Simulation summary

the vanadium tungsten selenide VW3Se8 in Pmm2 (ε_biax = -0.5% in the (010) plane) was studied in r²SCAN+D3(BJ), where its lattice constant a equals 3.286 Å, its lattice constant b equals 12.92 Å, its lattice constant c equals 5.702 Å, its density equals 8.464 g/cm³, its mean distance to the nearest neighbour equals 2.506 Å and its shortest distance from Se to its first shell of neighbours equals 2.469 Å.
UCo4Sn intermetallic in F-43m (+1.5% uniaxial deformation along [111]) was studied in PBEsol, where its volume equals 14 Å³/atom.
Hf3Nb3Pt2 intermetallic in Pmm2 was studied in PET-OMat-S (machine-learned potential) (remark: without LO-TO splitting), where its highest zone-center phonon frequency equals 270 cm-1.
the vanadium tin sulfide VSn2S6 in R-3 was studied in rVV10, where its formation energy equals -0.6 eV/atom.
the aluminum bismuth telluride AlBiTe in Pnma was studied in HSE06, where its theoretical band gap equals 1.5 eV.
the iridium nickel silicide IrNi2Si4 in R-3m was studied in HSE06, where its bulk modulus equals 180 GPa.
Ni5Cu intermetallic in P-6m2 (ε_biax = -0.75% in the (0001) plane) was studied in HSE06, where its net magnetic moment equals 0.7 μB/atom.
HfZr2S3Se3 in R3 (uniaxial [11-20] strain of -1.5%, laterally clamped) was studied in rev-vdW-DF2 (remark: doubtful), where its mean electron effective mass equals 0.48 m_e.
Within PBEsol, Ag6Cu intermetallic in C2/m (remark: doubtful) is found to have a density of states within about 0.2 eV of the Fermi level of 0.247 states/eV per atom.
BaMg2P2O8 in P-3 was studied in HSE03, where its theoretical band gap equals 6.4 eV.
Mn2NiPd in P4/nmm was studied in LDA (remark: not the ground state; doubtful: it relaxed to a cell whose proportions differ from the given one's by over 8%), where its net magnetic moment equals 0.3 μB/atom.
HfTi2Zn2Al2 in Cm (Cm order with 50% unlike pairs) was studied in HSE06 (remark: doubtful: it includes the strain energy of another functional's geometry), where its energy relative to the Cmmm order equals 0.222 meV/atom.
Within DSH, RbLiCuAs in P21/m is found to have a theoretical smallest direct gap of 2.224 eV.
Within HSE12s, Y5ScNi2Zn4 intermetallic in C2/m ((001) biaxial strain, ε∥ = +3%, ε⊥ = 0) is found to have a theoretical band gap of 0.0 eV.
PbZrO3 in R-3c was studied in N12, where its volume equals 14 Å³/atom. Experiment gives PbZrO3 (Pbam) a volume of 14.27 Å³/atom (100 K, diffraction).
ZrTaMo4 intermetallic in Cmmm (shear strain of +3.6% between the [010] and [001] directions) was studied in PBEsol+DMFT, where its theoretical band gap equals 0.0 eV.
Within r2SCAN, Y2Cu4As5 in I4/mmm (-0.8% uniaxial strain along [110]) is found to have a lattice constant a of 3.920 Å, a lattice constant c of 25.36 Å, a density of 6.875 g/cm³, a mean distance to the nearest neighbour of 2.596 Å, a shortest distance from As to its first shell of neighbours of 2.433 Å and a longest distance from As to its first shell of neighbours of 3.031 Å.
Within PBEsol, calcium orthogermanate in I4/mmm (under 16 GPa pressure) is found to have a hole mass (harmonic mean over directions) of 1.186 m_e.
Sb4GaAs5 in I-4 was studied in PBEsol, where its formation energy equals 0.1 eV/atom.
Within HSE06, Y2TaN3O in Immm (under 5 GPa pressure) is found to have a volume of 13 Å³/atom.
Within LDA, a 2D sheet of Sn2SeTe (+1% in-plane biaxial strain) is found to have an ionization energy of 4.7 eV.
Hf2SnSiO8 in Imm2 was studied in SevenNet-0+D3(BJ) (machine-learned potential), where its volume equals 11 Å³/atom.
Within PBEsol, Ca3Al2In4 intermetallic in C2/m (remark: without LO-TO splitting) is found to have a highest zone-center phonon frequency of 264 cm-1.
Within r²SCAN+SOC, the hafnium bismuth antimonide Hf3Bi2Sb in Cmcm is found to have a density of states within about 0.4 eV of the Fermi level of 0.475 states/eV per atom.
Within HSE06, LaScOS2 in P4/nmm (keeping the LaScOSe2 lattice) is found to have a theoretical smallest direct gap of 1.522 eV and a median energy of the optical transitions of 6.287 eV.
the uranium iridium germanide UIr2Ge2 in I4/mmm (ε_biax = +3% in the (001) plane) was studied in HSE06 (remark: not the ground state), where its theoretical band gap equals 0.0 eV.
the magnesium cadmium mercury selenide MgCd2Hg2Se5 in C2 was studied in PET-MAD-S 1.6 (machine-learned potential), where its shear modulus (Hill average) equals 14.55 GPa, its Young's modulus (Hill average) equals 39.57 GPa, its highest zone-centre vibration of the computed cell equals 294.2 cm⁻¹, its energy relative to the I-4m2 order equals 3.130 meV/atom, its Poisson's ratio (Hill average) equals 0.360 and its longitudinal speed of sound in a polycrystal equals 3.313 km/s.
Within PBEsol, silica in P21/c is found to have a mean electron effective mass of 0.57 m_e. Measurements on SiO2 (amorphous) find an electron mass of 0.5 m_e (film, tunnelling effective mass, thermally grown thin oxide, Fowler-Nordheim tunnelling).
Within AM05, FeZnSn2O6 in R3 is found to have a net magnetic moment of 0.4 μB/atom.
Within MACE-MPA-0 (machine-learned potential), the tantalum niobium germanide Ta2NbGe2 in P4/mbm is found to have an elastic constant C44 of 129.1 GPa, a Poisson's ratio (Hill average) of 0.267, a longitudinal speed of sound in a polycrystal of 5.003 km/s, a transverse speed of sound in a polycrystal of 2.822 km/s and an elastic Debye temperature of 368.2 K.
Within r2SCAN, CaLiBi intermetallic in P63/mmc is found to have a density of 5.423 g/cm³, a mean distance to the nearest neighbour of 2.974 Å, a lattice constant a of 4.784 Å, a lattice constant c of 7.909 Å and a mean distance from the Li site to its 3 nearest neighbours of 2.762 Å.
selenium dioxide in P42/mbc (under 4.5 GPa pressure) was studied in mBEEF, where its median energy of the optical transitions equals 7.259 eV.